Calculated properties

When CaAs₂O₆ (space group P3̄1m, trigonal) is calculated with r²SCAN, the calculated Kane energy parameter of the lowest vertical band-to-band transition is 0.67 eV.

We ran r²SCAN on LiPdBe₂ (space group F4̄3m, cubic) and found that its mean atomic volume is 10.6 Å3/atom.

We ran r²SCAN on Ca3Rh2Ge3 (space group Cmcm) and found that its net magnetization is 0.00 μB per atom.

We ran HSE06+D3 on PbSnS3 (space group Pnma) and found that its formation energy from the elements is -0.57 eV atom⁻¹.

We ran r2SCAN, of the electrons alone, at long wavelengths on AgInGeSe₄ (space group I4̄, tetragonal) and found that its refractive index is 2.765 and its optical anisotropy Δn is 0.005.

We ran HSE06+D3 on Pb₂TeI₂ (space group R3̄m, rhombohedral) and found that its net magnetization is 0.00 μB per atom.

When Sc₂O₂(OH)F (space group Pm, monoclinic) is calculated with r²SCAN, the formation energy from the elements is -3.31 eV atom⁻¹.

When Li₂PdH₂ (space group I4/mmm, tetragonal) is calculated with r²SCAN, the electrical resistivity at 300 K is 10.8 μΩ cm.

We ran GGA-PBEsol on CaPb3 (space group Pm-3m) and found that its ω_log is 7.6 meV, its λ_L (clean limit) is 51 nm, its superconducting coherence length in the clean limit is 6782 nm and its electron–phonon coupling constant times mean square phonon energy is 33 meV².

We ran r²SCAN on LuYCd₂ (space group Fm3̄m, cubic) and found that its formation energy from the elements is -0.36 eV atom⁻¹.

When NaC₄N₃ (space group P6₃22, hexagonal) is calculated with r²SCAN, the mass density is 1.56 g/cm³, the energy relative to competing phases is 353 meV atom⁻¹ and the crystal binding energy relative to isolated atoms is 5.57 eV atom⁻¹.

We ran r2SCAN+rVV10 on In3I2Br (space group P-3m1) and found that its net magnetization is 0.00 μB per atom.

When Cs2Na3(CN2)2(N3) (space group Fmm2) is calculated with r²SCAN, the mean atomic volume is 16.4 Å3/atom.

In experiments on CoCr2O4 (Fd-3m), the volume is 10.34 Å³/atom (diffraction). We ran r2SCAN+U on spinel CoCr₂O₄ (space group Fd3̄m, cubic) and found that its mean atomic volume is 10.4 Å3/atom.

When Ba₄O₃(O₂) (space group I4mm, tetragonal) is calculated with r²SCAN, the mass density is 5.78 g/cm³, the energy relative to competing phases is 14 meV atom⁻¹ and the crystal binding energy relative to isolated atoms is 5.00 eV atom⁻¹.

When Heusler LuPd2Pb (space group Fm-3m) is calculated with r²SCAN, the mean atomic volume is 19.4 Å3/atom.

When InGaO₃ II is calculated with r2SCAN+rVV10, the mass density is 6.76 g/cm³, the energy relative to competing phases is -5 meV atom⁻¹ and the crystal binding energy relative to isolated atoms is 4.88 eV atom⁻¹.

When Ba₃Mg₄Cu₁₁ (space group P3̄m1, trigonal) is calculated with r²SCAN, the mass density is 4.74 g/cm³, the energy relative to competing phases is 30 meV atom⁻¹, the crystal binding energy relative to isolated atoms is 3.17 eV atom⁻¹ and the Fermi-level density of states is 0.53 per eV per atom.

When Cs₂O₂ (space group Immm, orthorhombic) is calculated with evGW0, the calculated bandgap energy is 4.09 eV.

We ran r²SCAN on omega-Zr (space group P6/mmm) and found that its formation energy from the elements is 0.00 eV atom⁻¹.

When Cu16Si11O24 (space group P-4) (wavelength: 633, thickness: 10) is calculated with r²SCAN, the CIE b* is 22, the metric chroma (C*) is 22, the flat-surface absorptance averaged over the solar spectrum is 65 %, the visible light transmittance of a film 10 nm thick is 63 %, the width of the hyperbolic energy window is 0.69 eV and the reflectance contrast between polarisations at 633 nm is 3 points.

We ran r²SCAN on LuNiCdIn₄ (space group P4/mmm, tetragonal) and found that its mean atomic volume is 21.4 Å3/atom.

When PbBeSiO₄ (space group Cc, monoclinic) is calculated with GGA-PBEsol, the mass density is 5.97 g/cm³.

When Cu₃Te₂Se (space group Pmmn, orthorhombic) is calculated with r2SCAN+rVV10, the mass density is 6.84 g/cm³, the energy relative to competing phases is 11 meV atom⁻¹, the crystal binding energy relative to isolated atoms is 3.45 eV atom⁻¹ and the Fermi-level density of states is 0.46 per eV per atom.

We ran r²SCAN on Na₃VS₄ (space group I4̄3m, cubic) and found that its formation energy from the elements is -1.21 eV atom⁻¹.

When La₅DyAl₂ (space group P2₁/m, monoclinic) is calculated with isotropic Eliashberg theory in r2SCAN, the isotropic Eliashberg T_c is 4.5 K.

We ran r2SCAN+rVV10 on Cs₃LiAuI₅ (space group Cm, monoclinic) and found that its mean atomic volume is 41.2 Å3/atom.

We ran r²SCAN on Ba₃Sr₂Ge₃ (space group Ima2, orthorhombic) and found that its rms group velocity of electrons at the Fermi energy is 2.87 10⁵ m/s.

We ran r2SCAN+rVV10 on BaTeI (space group P4/nmm, tetragonal) and found that its mass density is 5.64 g/cm³, its crystal binding energy relative to isolated atoms is 3.79 eV atom⁻¹ and its Fermi-level density of states is 0.172 per eV per atom.

We ran r²SCAN on NiCuBe₂ (space group Fm3̄m, cubic) and found that its mean atomic volume is 9.1 Å3/atom.

We ran r²SCAN on BaGa₃Ge (space group I4mm, tetragonal) and found that its mean atomic volume is 22.7 Å3/atom.

We ran r2SCAN+rVV10 on PdSeS (space group P2₁2₁2₁, orthorhombic) and found that its net magnetization is 0.00 μB per atom.